## monoclinic AuGa₅ (C2/m)
r2SCAN results
V/N: 18.2 Å³/atom

## tetragonal ordered Mg₀.₅Zn₀.₅Sn (P4/mmm)
r2SCAN results
V/N: 22.2 Å³/atom

## monoclinic V₄Cr₂Al₃C₃ (C2/c)
r2SCAN results
V/N: 11.7 Å³/atom

## trigonal HgNpVI₆ (P312)
r2SCAN+U+rVV10 results
V/N: 44.3 Å³/atom

## PbAs2O6 (P63/mcm)
r2SCAN results
V/N: 12.7 Å³/atom

## Mn3InI8 (R-3m)
r2SCAN+U+rVV10 results
V/N: 35.1 Å³/atom

## Li3BN2 (P21/c)
r2SCAN results
V/N: 9.3 Å³/atom
experiment: Li3BN2 (P42/mnm): volume = 9.45 Å³/atom (diffraction)

## monoclinic Sr₂Ni₂In₃ (C2/m)
r2SCAN results
V/N: 23.7 Å³/atom

## tetragonal Sc₅CuAl₄ (P4/mmm)
r2SCAN results
V/N: 18.9 Å³/atom

## monoclinic La₅Ru (C2/m)
r2SCAN results
V/N: 33.2 Å³/atom

## rhombohedral TlBi(SeO₄)₂ (R-3)
r2SCAN results
V/N: 16.6 Å³/atom

## tetragonal Mg₃PdAu₁₂ (P4/mmm)
r2SCAN results
V/N: 17.2 Å³/atom

## monoclinic CeCm₃(PO₄)₄ (Cm)
r2SCAN+U results
V/N: 13.1 Å³/atom

## tetragonal MoPd₅Zn₄ (P4/mmm)
r2SCAN results
V/N: 14.1 Å³/atom

## BiAuBr6 (P-1)
r2SCAN+rVV10 results
V/N: 31.1 Å³/atom
experiment: volume = 31.30 Å³/atom (diffraction)

## orthorhombic Sr₃Au₂In₉ (Immm)
r2SCAN results
V/N: 26.3 Å³/atom

## tetragonal Cr₂CoRh₉ (P4/mmm)
r2SCAN results
V/N: 13.5 Å³/atom

## hexagonal LaAgGa (P-6m2)
r2SCAN results
V/N: 24.0 Å³/atom

## monoclinic Tl₂TcCl₂F₄ (C2/m)
r2SCAN results
V/N: 20.6 Å³/atom

## hexagonal YMn₆Ge₆ (P6/mmm)
r2SCAN results
V/N: 14.6 Å³/atom

## hexagonal V₄AgGaC₂ (P-6m2)
r2SCAN results
V/N: 12.1 Å³/atom

## orthorhombic NbMnFe (Imma)
r2SCAN results
V/N: 13.8 Å³/atom

## Cs4Sb2S5 (Cm)
r2SCAN+rVV10 results
V/N: 38.4 Å³/atom

## orthorhombic CsNdMgTe₃ (Cmcm)
r2SCAN+rVV10 results
V/N: 38.6 Å³/atom